First-principles data

We ran HSE06 on CrSn4 [Im-3m] and found that its bulk modulus B0 is 50 GPa.
We ran LDA on Cs3RbSe2 [P-4m2] and found that its E_form is -1.09 eV atom⁻¹.
When La2PdCuGe2 [P-6m2] (uniaxially strained by +1.6% along [1-100]) is calculated with HISS, the density of states within about 0.2 eV of the Fermi energy is 0.330 states/eV per atom, the strain-induced change in total energy is 1.896 meV atom⁻¹ and the σ_uniaxial (tensile > 0) is 1.775 GPa.
When LaSeCl [Pmmn] is calculated with LDA, the V/N is 27.9 Å³/atom.
We ran r2SCAN+SOC on MgVCl6 [R-3] and found that its density of states within about 0.2 eV of the Fermi energy is 0.535 states/eV per atom, its largest single-site spin moment (m_max) is 1.169 Bohr magnetons and its largest single-atom μ_orb (magnitude) is 0.082 Bohr magnetons.
We ran PBEsol on Ni2CuAl5 [Pm] and found that its density of states within about 0.2 eV of the Fermi energy is 0.362 states/eV per atom, its Voigt–Reuss–Hill shear modulus is 52.82 GPa, its Hill-averaged Young's modulus is 139.1 GPa, its ν_VRH is 0.317, its polycrystalline P-wave velocity is 6.303 km/s and its vt (polycrystal) is 3.265 km/s.
We ran vdW-DF3-opt2 on Ag3AuSe2 [R32] and found that its E_form is 0.02 eV atom⁻¹. Measurements on Ag3AuSe2 (I4132) find a formation enthalpy of -77.17 kJ/mol, or -0.1333 eV/atom (powder, 298.15 K, EMF of solid-state galvanic cells).
We ran SCAN+rVV10 on SrGe2Br3Cl3 [Cm] and found that its hole effective mass (harmonic mean over directions) is 1.237 m_0.
When Sc6SnSi2Te3 [C2/m] is calculated with PBEsol (remark: doubtful: it relaxed to a cell whose proportions differ from the given one's by over 8%), the E_form is -0.96 eV atom⁻¹.
When 1T-hafnium disulfide is calculated with evGW0@r2SCAN, the calculated band gap is 2.17 eV. Measurements on it find a band gap of 2.0 eV (1T layered).
When Hf2CuRh [P4/mmm] is calculated with r²SCAN (remark: doubtful; without LO-TO splitting), the highest phonon wavenumber at q = 0 (without LO–TO splitting) is 161 cm^-1.
When Ca4ClF3At4 [I-42m] is calculated with rVV10 (remark: doubtful: the cell and its end members may not have kept one structure), the formation energy referenced to the P4/nmm phases of CaFAt and CaClAt is 46.94 meV atom⁻¹.